Computed values

Calculations on a neutral missing Cd atom (site 2 of 2) in tetragonal HgCd4Te5 [I-4m2] (30-atom simulation cell) with r²SCAN yield a calculated largest energy gap near the Fermi level of 0.882 eV and a calculated energy gap between occupied and unoccupied states of 0.000 eV. As measured, undoped HgCd4Te5 (alloy, F-43m) has a band gap of 1.05 eV (300 K, optical transmission).

With GGA-PBEsol, we obtain for tetragonal RuNi3Co2 [P4/mmm] a net magnetization of 0.9 μ_B/atom.

Calculations on Zn substituting for Co in trigonal CoFe3Mn2 [P3m1] (1 out of 6) with HISS yield a density of states within about 0.4 eV of the Fermi energy of 0.191 states/eV per atom, a near-EF spin polarization of -12.79 %, a total spin moment per cell of 103.2 μB and a largest local spin magnetic moment μ_spin of 3.750 μB.

Calculations on the (11-20) face of rhombohedral Pt3Co [R-3m] (4.1 Å thin film) with optB88-vdW yield a net magnetization of 0.9 μ_B/atom.

With r²SCAN, we obtain for S substituting for Se in rhombohedral Hf2Se3 [R-3] (S doping level: 16.7%) an a of 6.419 Å, a lattice parameter c of 18.77 Å, an average of the 4 shortest interatomic distances from the doping site of 2.571 Å and a ΔV/V (per-atom volumes) of -1.984 %.

With GGA-PBEsol, we obtain for the (10-10) face of hexagonal ZnCaGe [P-62m] (6.0 Å thin film) a work function of 3.1 eV.

Calculations on the (10-10) face of rhombohedral TlRbI2 [R-3m] (8.7 Å thin film) with HSE yield a surface energy per unit area of 0.2 J/m2.

Calculations on Na substituting for Hf in cotunnite HfO2 [Pnma] (1 in 8) with mBEEF yield a calculated largest energy gap near the Fermi level of 3.311 eV and a calculated energy gap between occupied and unoccupied states of 0.308 eV. Experiment gives undoped HfO2 (monoclinic, P21/c) a band gap of 5.8 eV.

With GGA-PBEsol, we obtain for Hf substituting for Nb (site 1 of 2) in monoclinic Nb6C5 [C2/m] (1 out of 18) a density of states within about 0.4 eV of the Fermi energy of 0.325 states/eV per atom.

With r2SCAN+rVV10, we obtain for the (010) face of monoclinic SnIn2Au6 [C2/m] (8.0 Å thin film) (remark: doubtful: it includes the strain energy of another functional's geometry) a surface energy per unit area of 0.6 J/m2.

With B1WC, we obtain for rhombohedral OsLiF6 [R-3] (remark: doubtful) a calculated largest energy gap near the Fermi level of 2.990 eV.

Calculations on Ge substituting for Ti in titanium dioxide-II [Pbcn] (1 out of 8) with r²SCAN (remark: doubtful: it includes the strain energy of another functional's geometry) yield a substitution energy E_sub of 4.8 eV.

Calculations on a neutral Pd-on-Nb antisite (8-fold site) in Nb8Pd [I4/mmm] (27-atom cell, Pd-rich) with HSE (remark: doubtful: it includes the strain energy of another functional's geometry) yield a defect formation energy of -0.3 eV.

Calculations on orthorhombic Re6V5Si [Cmmm] with N12 yield a volume of 13 Å³/atom.

Calculations on the (110) face of orthorhombic InNi2Zr2 [Cmmm] (15.0 Å thin film) with r2SCAN+rVV10 yield a work function of 3.8 eV.

Calculations on the (110) face of tetragonal CuRu2NbTa2 [P4mm] (8.5 Å thin film) with DFT-LDA yield a work function of 4.3 eV.

Calculations on neutral interstitial Sc in hexagonal InSc4N3 [P6_3/mmc] (relative to the pure elements, supercell of 48 atoms) with HSE (remark: doubtful: it includes the strain energy of another functional's geometry) yield a defect formation energy of 3.3 eV.

Calculations on the (100) face of tetragonal tantalum diboride [I4_1/amd] (4.8 Å thin film) with r²SCAN yield a density of states within about 0.2 eV of the Fermi energy of 0.365 states/eV per atom.

With GW (G0W0@PBEsol), we obtain for neutral interstitial Mo in monoclinic MoWS3Se [Cm] (36-atom simulation cell) (remark: doubtful) a calculated largest energy gap near the Fermi level of 0.406 eV and a calculated energy gap between occupied and unoccupied states of 0.406 eV.

Calculations on monoclinic Bi4SeS3Cl4 [Pm] with rev-vdW-DF2 yield a directional harmonic mean hole mass ⟨1/mh*⟩⁻¹ of 0.806 m_0.

With rev-vdW-DF2, we obtain for the (10-11) face of rhombohedral Cu2Ni2Ru [R-3m] (6.6 Å thin film) a density of states within about 0.2 eV of the Fermi energy of 1.256 states/eV per atom.

Calculations on cubic RhMnTe [F-43m] with r²SCAN yield a net magnetization of 1.4 μ_B/atom.

With HSE, we obtain for monoclinic Ga6PSb4As [C2] a calculated electronic band gap of 0.8 eV.

With WC, we obtain for Li substituting for Zn in rhombohedral Ga2Zn3Se6 [R3] (1 out of 9) (remark: doubtful: it includes the strain energy of another functional's geometry) a substitution energy E_sub of -0.1 eV.

With r²SCAN, we obtain for the (110) face of cubic ZnRu2W [Fm-3m] (4.3 Å thin film) a work function of 4.9 eV.

With GAM, we obtain for neutral interstitial N in tetragonal GaIn3N4 [P-4m2] (relative to the pure elements, supercell of 32 atoms) (remark: doubtful: it includes the strain energy of another functional's geometry) a defect formation energy of 4.0 eV.

Calculations on cubic Cu3SbS4 [P-43m] with r²SCAN yield a density of states within about 0.4 eV of the Fermi energy of 0.306 states/eV per atom.

Calculations on tetragonal Hg2Mg3Se5 [I-4m2] with PET-OMAD-S (machine-learned potential) (remark: without LO-TO splitting) yield a highest Γ-point phonon frequency of 304 cm⁻¹.

With r²SCAN, we obtain for Sn2GeSi [I212121] a ΔHf of 0.1 eV/atom.

With optB86b-vdW, we obtain for a neutral missing Pt atom in trigonal Pd3Pt3GeSi2 [P3] (relative to the pure elements, supercell of 27 atoms) (remark: doubtful: it includes the strain energy of another functional's geometry) a defect formation energy of 1.4 eV.

With HSE, we obtain for a neutral missing B atom in hexagonal Co3SrB2 [P6/mmm] (relative to the pure elements, supercell of 36 atoms) (remark: doubtful: it includes the strain energy of another functional's geometry) a defect formation energy of 2.7 eV.

Calculations on monoclinic AgNb6BaO9 [Cm] (two dopants in close proximity) with r2SCAN+D3(BJ) yield a density of states within about 0.4 eV of the Fermi energy of 0.225 states/eV per atom.